Simulation summary

1. Ca$_{2}$PtH$_{4}$ [I4/mmm, #139]: DFT-r2SCAN calculated band gap E$_{g}$ 0.4 eV
2. Sc$_{3}$Zn$_{2}$Ga [P$\bar{3}$m1, #164]: BLYP average DOS within approximately ±0.2 eV of the Fermi level 0.831 states/eV per atom
3. chalcopyrite CuBSe$_{2}$, (001)-plane biaxial strain: +1.5%: WC calculated band gap E$_{g}$ 1.3 eV
4. Al$_{3}$InSi$_{2}$O$_{10}$ [Pnn2, #34], in the Al$_{3}$GaSi$_{2}$O$_{10}$ lattice: DFT-HSE06 calculated band gap E$_{g}$ 6.2 eV
5. WAs$_{2}$ [C2/m, #12], (001)-plane biaxial strain: +1%: MS-B86bl average DOS within approximately ±0.2 eV of the Fermi level 0.387 states/eV per atom, elastic strain energy 3.090 meV atom⁻¹, average of the two in-plane principal stresses (tension taken as positive) 2.900 GPa
6. Li$_{2}$AcBSeS$_{3}$ [Cm, #8]: DFT-PBEsol calculated band gap E$_{g}$ 1.6 eV
7. Nb$_{4}$V$_{2}$CN$_{5}$ [P3m1, #156]: DFT-r2SCAN resistivity ρ at 300 K 29 μΩ-cm
8. SrMg2S3 [P-3m1]: DFT-r2SCAN (remark: without LO-TO splitting) highest Γ-point phonon frequency 360 cm^-1
9. TlGeSbCl$_{6}$ [P312, #149], in the TlGeSbBr$_{6}$ lattice: DFT-r2SCAN (remark: without LO-TO splitting) highest Γ-point phonon frequency 231 cm^-1
10. antifluorite Na2S [Fm-3m]: DFT-PBEsol V/N 23 A^3/atom [experimental value: volume = 23.39 Å³/atom (diffraction)]
11. Ni$_{2}$SiO$_{4}$ spinel, (110) plane strained biaxially by +1.6%, remaining dimensions unchanged: DFT-HSE06 lowest optical phonon frequency at Γ (imaginary shown as negative) 154.2 cm^-1
12. CoPdCu$_{2}$In [P3m1, #156]: PET-OMat-S (machine-learned potential) (remark: not the ground state; without LO-TO splitting) highest Γ-point phonon frequency 248 cm^-1
13. CsRbSn$_{2}$O$_{3}$ [C2, #5]: DFT-PBEsol conduction-band effective mass 0.96 mₑ
14. Ir2ZnGe [Fm-3m]: HSEsol average DOS within approximately ±0.2 eV of the Fermi level 0.181 states/eV per atom, average Fermi velocity 5.368 10⁵ m/s
15. Ta2Rh [I4/mcm]: DFT-r2SCAN ρλ product along [001] 13.02 10⁻¹⁶ Ω m²
16. Fr6H2BrCl3 [Cm]: PET-MAD-S 1.6 (machine-learned potential) V/N 41 A^3/atom
17. Zr2Ta2Cu [I4/mmm]: DFT-PBEsol (remark: without LO-TO splitting) highest Γ-point phonon frequency 190 cm^-1
18. Sc$_{6}$Sn$_{2}$C [P$\bar{3}$m1, #164]: DFT-PBEsol formation energy per atom -0.7 eV per atom
19. Cd$_{3}$Zn$_{5}$S$_{6}$Se$_{2}$ [P3m1, #156]: DFT-r2SCAN harmonic average of the effective mass of holes over crystal directions 0.466 mₑ
20. NS [P2$_{1}$/c, #14], at 6 gigapascals: rVV10 (remark: doubtful: a label or description may not fit the structure that was computed) lowest optical phonon frequency at Γ (imaginary shown as negative) 129.4 cm^-1
21. HfTaMo4 [Cmmm]: DFT-HSE06 calculated band gap E$_{g}$ 0.0 eV
22. CsPb$_{2}$F$_{5}$ [I4/mmm, #139], +0.8% uniaxial strain parallel to [100]: DFT-PBEsol lowest optical phonon frequency at Γ (imaginary shown as negative) 45.55 cm^-1, average electronic part of the relative permittivity 3.335, orientationally averaged refractive index in the long-wavelength limit 1.826
23. ZnGe$_{4}$O$_{9}$ [C2, #5]: HISS (remark: doubtful) harmonic average of the effective mass of holes over crystal directions 2.980 mₑ
24. Co6In2CN [Fm-3m]: DFT-r2SCAN (remark: doubtful: the cells may be in different spin or electronic states, so their differences needn't come from the stated change) Co$_{3}$InN–Co$_{3}$InC mixing energy (Pm$\bar{3}$m endmembers as reference) -33.65 meV atom⁻¹
25. Sc$_{2}$Co$_{3}$Ga [R$\bar{3}$m, #166], at 2.5 gigapascals: DFT-HSE06 lowest optical phonon frequency at Γ (imaginary shown as negative) 98.17 cm^-1
26. LiLaTe2 [R-3m]: DFT-HSE06 calculated band gap E$_{g}$ 1.7 eV
27. MgCd$_{2}$ZnO$_{4}$ [Pmm2, #25]: DFT-r2SCAN calculated band gap E$_{g}$ 0.9 eV
28. 2H-AuAlO2 [P63/mmc]: LAK V/N 12 A^3/atom
29. tetragonal HfO$_{2}$, (100)-plane biaxial strain: +1.2%: DFT-HSE06 V/N 11 A^3/atom [experimental value: unstrained HfO2 (P21/c): volume = 11.53 Å³/atom (diffraction)]
30. LaN$_{2}$ [I4/mmm, #139]: MACE-MPA-0 (machine-learned potential) lowest optical phonon frequency at Γ (imaginary shown as negative) 163.7 cm^-1
31. Ga$_{7}$P$_{2}$N$_{3}$Sb$_{2}$ [R3m, #160]: DFT-r2SCAN V/N 18 A^3/atom
32. CaMgZn2In [I-4m2], on the lattice of CaMgZn2Al: HSE03 (remark: without LO-TO splitting) highest Γ-point phonon frequency 251 cm^-1